Simulation summary

## trigonal calcium lanthanum nickel carbide Ca<sub>6</sub>La<sub>2</sub>NiC [P-3m1]
r²SCAN results
cohesive energy E<sub>c</sub>: 3.34 eV per atom

## MnO(OH) [Pna21]
r2SCAN+rVV10 results
ΔH<sub>f</sub>: -1.72 eV per atom
measured: MnO(OH) (monoclinic, P21/c): formation enthalpy = -577 kJ/mol (298 K)

## tetragonal strontium manganese rhenium oxide Sr<sub>2</sub>MnReO<sub>6</sub> [I4/mmm]
r²SCAN results
energy relative to competing phases: 10 meV per atom
density of states at the Fermi energy: 0.34 per eV per atom

## orthorhombic francium lead iodide FrPbI<sub>3</sub> [Pnma]
r2SCAN+rVV10 results
computed band gap: 2.00 eV

## orthorhombic P<sub>4</sub>O<sub>6</sub> [Cmcm]
r2SCAN+D4 results
mean atomic volume: 16.5 Å3/atom
measured: P4O6 (P21/m): volume = 16.60 Å³/atom (diffraction)

## rhombohedral iron vanadium oxide Fe<sub>3</sub>VO<sub>6</sub> [R-3]
PBE+U results
ΔH<sub>f</sub>: -1.86 eV per atom

## orthorhombic lanthanum yttrium germanide LaYGe<sub>3</sub> [C222<sub>1</sub>], compare: mixture
PBEsol against the same mixture results
formation energy with respect to competing phases (PBEsol): 51 meV per atom

## tetragonal calcium titanium nitride CaTiN<sub>2</sub> [I-42d]
r2SCAN+rVV10 results
mean atomic volume: 14.1 Å3/atom
measured: CaTiN2 (Pmmn): volume = 13.41 Å³/atom (293 K, diffraction)

## hexagonal scandium platinum beryllium silicide Sc<sub>3</sub>Pt<sub>3</sub>BeSi<sub>2</sub> [P-62m]
GGA-PBEsol results
PBEsol temperature derivative of pressure at constant volume and 300 K: 4.16 MPa/K

## cubic SrEuMgWO<sub>6</sub> [F-43m]
r²SCAN results
net magnetic moment μ: 0.70 Bohr magnetons per atom

## trigonal lutetium copper sulfide LuCuS<sub>2</sub> [P3m1]
r2SCANh results
computed band gap: 2.33 eV

## hexagonal Mn<sub>3</sub>Ru<sub>3</sub>Si<sub>2</sub>P [P-62m]
r²SCAN results
theoretical density: 7.63 g/cc
energy relative to competing phases: 1 meV per atom
cohesive energy E<sub>c</sub>: 5.17 eV per atom
density of states at the Fermi energy: 0.41 per eV per atom

## orthorhombic intermetallic GdIrBi [Pnma]
r²SCAN results
remark: the magnetic order is undecided
max. atomic moment: 7.06 μB
magnetisation μ<sub>0M</sub>: 0.00 T
Fermi-level spin polarization magnitude: 0.0 %
energy of the lowest non-ferromagnetic order relative to the ferromagnetic state: -1 meV per magnetic atom

## orthorhombic intermetallic PdCuPb [Cmcm]
r²SCAN results
G-modulus: 27 GPa
Young modulus: 75 GPa

## orthorhombic potassium gold oxide KAuO<sub>2</sub> [Cmce]
r²SCAN results
theoretical density: 6.76 g/cc
energy relative to competing phases: -122 meV per atom
cohesive energy E<sub>c</sub>: 3.41 eV per atom
measured: KAuO2 (Pmmm): density = 7.06 g/cm³ (X-ray powder diffraction)

## AgCo2CrS4 [C2/m]
r²SCAN results
mean atomic volume: 18.9 Å3/atom

## monoclinic potassium molybdenum fluoride KMoF<sub>4</sub> [C2/m]
r²SCAN results
theoretical density: 3.43 g/cc
energy relative to competing phases: 51 meV per atom
cohesive energy E<sub>c</sub>: 4.43 eV per atom

## K2CaFeO4 [I-4]
r2SCAN+rVV10 results
max. atomic moment: 2.85 μB
magnetisation μ<sub>0M</sub>: 0.00 T
energy of the lowest non-ferromagnetic order relative to the ferromagnetic state: -3 meV per magnetic atom

## hexagonal niobium boride Nb<sub>5</sub>B<sub>12</sub> [P6/mmm]
GGA-PBE results
G-modulus: 227 GPa
Young modulus: 529 GPa

## triclinic calcium cobalt iron oxide Ca<sub>2</sub>Co<sub>3</sub>Fe<sub>2</sub>O<sub>10</sub> [P1]
r²SCAN results
ΔH<sub>f</sub>: -1.86 eV per atom

## Ca3PbHfO6 [R-3c]
DD-r2SCANH with spin-orbit coupling results
minimum direct energy gap less the fundamental gap with the dielectric-dependent hybrid DD-r²SCANH: 0.00 eV

## LiIrSiO4 [P4122]
r²SCAN results
net magnetic moment μ: 0.00 Bohr magnetons per atom

## monoclinic Na<sub>2</sub>ScSbS<sub>4</sub> [P2/m]
r²SCAN results
theoretical density: 3.28 g/cc
energy relative to competing phases: 34 meV per atom

## monoclinic silver gold selenide AgAuSe<sub>3</sub> [C2/c]
r2SCAN+rVV10 results
theoretical density: 6.90 g/cc
energy relative to competing phases: 181 meV per atom
cohesive energy E<sub>c</sub>: 2.94 eV per atom

## hexagonal intermetallic Np<sub>2</sub>Ir<sub>3</sub>Sn [P6<sub>3</sub>/mmc]
r²SCAN results
mean atomic volume: 19.2 Å3/atom

## PbIF [P4/nmm]
r2SCAN+rVV10 results
mean atomic volume: 26.3 Å3/atom
measured: volume = 26.33 Å³/atom (293 K, diffraction)

## tetragonal ordered Mg<sub>0.5</sub>Hg<sub>0.5</sub>Te [P-4m2]
HSE results
computed band gap: 1.37 eV

## TlAs3O8 [P-3]
r2SCANh results
computed band gap: 3.64 eV

## hexagonal intermetallic Cs<sub>3</sub>Bi [P6<sub>3</sub>/mmc]
GGA-PBE results
ΔH<sub>f</sub>: -0.35 eV per atom

## monoclinic thallium molybdenum chloride Tl<sub>3</sub>MoCl<sub>5</sub> [Pc]
r2SCAN+U+rVV10 results
ΔH<sub>f</sub>: -1.11 eV per atom

## monoclinic MnFeGeO<sub>5</sub> [C2/c]
a learned potential, which relaxed it where DFT didn't results
MLIP-relaxed volume: 11.76 Å3/atom
formation energy of the structure optimised solely with a machine-learnt potential: -1.861 eV per atom
MLIP E<sub>hull</sub> (MLIP-relaxed structure): 77 meV per atom

## orthorhombic intermetallic Ti<sub>2</sub>Ni<sub>5</sub>Pt [Cmcm]
GGA-PBEsol results
ΔH<sub>f</sub>: -0.59 eV per atom